First-principles data

Within PBEsol+D3(BJ), a sheet of SnSSe (P63mc) (1 layer) is found to have a theoretical minimum direct band gap of 1.390 eV.
Within HSE06@PBE, a 2D slab of Sn2Pt2S7Se (Cm, monoclinic) (thickness of 2 layers) is found to have a theoretical minimum direct band gap of 2.299 eV.
LaYO3 (P-3m1, trigonal) was studied in HSE06@PBE, where its theoretical minimum direct band gap equals 5.684 eV.
Within HSE06@PBE, a 2D slab of Sn2BiSb3Te8 (Cm, monoclinic) (thickness of 2 layers) is found to have a theoretical minimum direct band gap of 0.603 eV.
Within GGA-PBEsol, the (110) face of ordered Si0.5Ge0.5O2 (C222_1, orthorhombic) (film thickness 5.0 Å) (remark: doubtful: the cells may differ in a second way, such as a distortion that only some of them made, so their differences needn't come from the stated change) is found to have a theoretical minimum direct band gap of 4.239 eV.
The (11-20) face of ordered Sn0.5Ge0.25Si0.25 (R3m, rhombohedral) (H-terminated 8.6 Å slab) was studied in RPBE, where its theoretical minimum direct band gap equals 1.209 eV.
ordered W0.5Mo0.5Te2 (Cm, monoclinic) was studied in rVV10, where its theoretical minimum direct band gap equals 0.966 eV.
Within HSEsol, a (010)-oriented film of ordered Sn0.5Si0.5O2 (film thickness ca. 10 Å, Miller indices {110} referred to the underlying tetragonal lattice) is found to have a theoretical minimum direct band gap of 2.788 eV.
Within PBE+D3, the (100) face of MgHg2Te3 (I-4m2, tetragonal) (film thickness 9.2 Å) is found to have a theoretical minimum direct band gap of 1.310 eV.
The (11-20) face of KYS2 (R-3m, rhombohedral) (film thickness 4.1 Å) was studied in HSE06 hybrid DFT, where its theoretical minimum direct band gap equals 4.014 eV.
Within vdW-DF-C09, the (110) face of AlTaO4 (I4_1md, tetragonal) (film thickness 6.9 Å) is found to have a theoretical minimum direct band gap of 3.280 eV.
The (0001) surface of beta-Ge3N4 (P63/m) (4.7 Å film) was studied in HSE06@PBE, where its theoretical minimum direct band gap equals 1.373 eV.
Within HSE06@PBE, Zn2SSe (R3m) is found to have a theoretical minimum direct band gap of 2.579 eV.
Within HSE06+D3(BJ), the (11-20) face of B4 MgO (film thickness 9.9 Å) is found to have a theoretical minimum direct band gap of 4.644 eV. Experimentally, bulk MgO (rock salt, Fm-3m) has a band gap of 7.7 eV.
The (111) face of Mg3P2 (Pn-3m, cubic) (film thickness 13.9 Å) was studied in PBE0@PBE, where its theoretical minimum direct band gap equals 2.707 eV. Measurements on bulk Mg3P2 (Ia-3) find a band gap of 1.6 eV (approximate value).
CdZnSSe (P3m1) was studied in LAK, where its theoretical minimum direct band gap equals 2.179 eV. Measurements on Cd0.5Zn0.5S0.5Se0.5 (wurtzite, P63mc) find a band gap of 2.45 eV (film, 300 K, optical transmission).